With SOGGA, we obtain for MgNbGa₂ in P4/mmm, no. 123 a bulk modulus of 114 GPa.

Calculations on Au2NiIn in I4/mmm with RPA@r²SCAN (remark: doubtful: it includes the strain energy of another functional's geometry) yield an energy of formation of -0.07 eV per atom.

With PBEsol, we obtain for SiSn in I2₁3, no. 199 a lattice constant a of 7.145 Å, a density of 5.347 g/cm³ and a mean distance to the nearest neighbour of 2.598 Å.

With HSE06, we obtain for Mg2NiZn3 in R-3m (remark: without LO-TO splitting) a top optical phonon of 287 cm⁻¹.

With PET-OMAD-S (machine-learned potential), we obtain for AuRhCu₂ in P4/mmm, no. 123 (remark: doubtful: it relaxed to a cell whose proportions differ from the given one's by over 8%) a lowest optical phonon at the zone centre (negative if imaginary) of 109.0 cm⁻¹.

Calculations on VZn2 in P6/mmm with r2SCAN (remark: not the ground state; doubtful) yield a resistivity times mean free path, ρλ (in the basal plane) of 46.55 10⁻¹⁶ Ω m² and a resistivity times mean free path, ρλ (along c) of 8.926 10⁻¹⁶ Ω m².

With HSE06, we obtain for ZrAlGa₂ in P4/mmm, no. 123 a lowest optical phonon at the zone centre (negative if imaginary) of 121.9 cm⁻¹.

With vdW-DF-C09, we obtain for Sc₃AlN₄ in Pm3̄m, no. 221 a theoretical band gap of 0.34 eV.

With r2SCAN, we obtain for ZrPtPb in F4̄3m, no. 216 a lowest optical phonon at the zone centre (negative if imaginary) of 141.0 cm⁻¹, a mean lattice thermal conductivity at 300 K of 10.90 W/(m K) and a mean lattice thermal conductivity at 300 K with a single isotope of each element of 11.04 W/(m K).

Calculations on LiCdPTe₄ in I4̄, no. 82 (uniaxially strained by -2.4% along [110], zero transverse strain) with PBEsol yield a lowest optical phonon at the zone centre (negative if imaginary) of 24.35 cm⁻¹.

Calculations on Si₄GeSn₃ in Cm, no. 8 (-3% [100] uniaxial strain) with v2-sregTM yield a density of states within about 0.2 eV of the Fermi level of 0.030 states/eV per atom.

Calculations on Th₃Te₃H₃IBr₂ in Cm, no. 8 with HISS yield a theoretical smallest direct gap of 3.143 eV.

Calculations on In₂SeS in Cm, no. 8 with r²SCAN+D3(BJ) yield an energy of formation of -0.69 eV per atom.

With HSE06, we obtain for MgLaAuZn in Imm2 a density of states within about 0.4 eV of the Fermi level of 0.470 states/eV per atom.

Calculations on BiSbS₂F₂ in Pmn2₁, no. 31 with HSE06+D3(BJ) yield a hole mass (harmonic mean over directions) of 0.636 m_e and a highest zone-centre vibration of the computed cell of 363.5 cm⁻¹.

Calculations on TiAuIn2 in P4/mmm with HSE12s+SOC (remark: without LO-TO splitting) yield a top optical phonon of 237 cm⁻¹.

With r²SCAN+rVV10, we obtain for Co₃Ag₂Ni₃ in P3m1, no. 156 a density of states within about 0.2 eV of the Fermi level of 0.915 states/eV per atom, a spin polarisation near the Fermi level of -69.73 % and a largest spin moment on one atom of 2.063 μB.

Calculations on ZnZr₃ in Pmmn, no. 59 (lattice parameters set to MgZr₃ values) with HSE06 yield a density of states within about 0.2 eV of the Fermi level of 0.711 states/eV per atom.

With r2SCAN, we obtain for Cs₂RbAgF₄ in Immm, no. 71 a volume of 23.0 Å³ per atom.

With r2SCAN, we obtain for Na₂AgTlCl₆ in R3, no. 146 a lattice constant a of 6.886 Å, a lattice constant c of 18.40 Å, a density of 3.764 g/cm³, a mean distance to the nearest neighbour of 2.660 Å and a mean distance from Cl to its 4 nearest neighbours of 2.749 Å.

With HSE06, we obtain for CsSnCl₃ in I4/mcm, no. 140 (lattice parameters set to CsSnBr₃ values) a theoretical band gap of 2.07 eV. As measured, unstrained CsSnCl3 (phase not stated) has a band gap of 2.8 eV.

Calculations on MgCu₂GeSe₄ in I4̄2m, no. 121 (-1.5% [001] uniaxial strain) with PET-OMat-S (machine-learned potential) yield a lowest optical phonon at the zone centre (negative if imaginary) of 57.00 cm⁻¹.

With PBEsol, we obtain for Na₂PbGeSe₄ in Cm, no. 8 (+2.25% (010) biaxial strain) a volume of 24.7 Å³ per atom.

Calculations on HfAuZn2 in F-43m (on the lattice of HfPdZn2) with TM yield a theoretical band gap of 0.00 eV.

Calculations on Zr₂AuZn in Pmm2, no. 25 with PBEsol (remark: without LO-TO splitting) yield a top optical phonon of 206 cm⁻¹.

With HSE12, we obtain for hexagonal Fe₃Sn (-0.5% [11̄00] uniaxial strain) a volume of 15.0 Å³ per atom. In experiments on unstrained Fe3Sn (P63/mmc), the volume is 13.98 Å³/atom (diffraction).

Calculations on ScIrCoIn in I4̄m2, no. 119 with r2SCAN yield a density of states within about 0.4 eV of the Fermi level of 0.411 states/eV per atom and a highest zone-centre vibration of the computed cell of 274.0 cm⁻¹.

Calculations on Pb3MgSe2Te2 in R3m (+2% biaxial strain in the (10-10) plane) with HSE06 yield a theoretical smallest direct gap of 1.200 eV, an energy relative to the unstrained cell of 4.975 meV/atom and a mean in-plane stress, positive in tension of 1.216 GPa.

Calculations on Ti₆InGa in P6̄m2, no. 187 with HSE06 yield an energy of formation of -0.23 eV per atom.

Calculations on NiCu₃Ag₂ in P3̄m1, no. 164 (+2% [0001] uniaxial strain) with HSE06 yield a density of states within about 0.2 eV of the Fermi level of 0.326 states/eV per atom, an energy relative to the unstrained cell of 2.846 meV/atom and a uniaxial stress, positive in tension of 3.157 GPa.

Calculations on MgScCuZn in F4̄3m, no. 216 with HSE06 yield a lowest optical phonon at the zone centre (negative if imaginary) of 102.8 cm⁻¹.

With r2SCAN, we obtain for CaYAgS₃ in C2/m, no. 12 (remark: doubtful) a hole mass (harmonic mean over directions) of 0.490 m_e.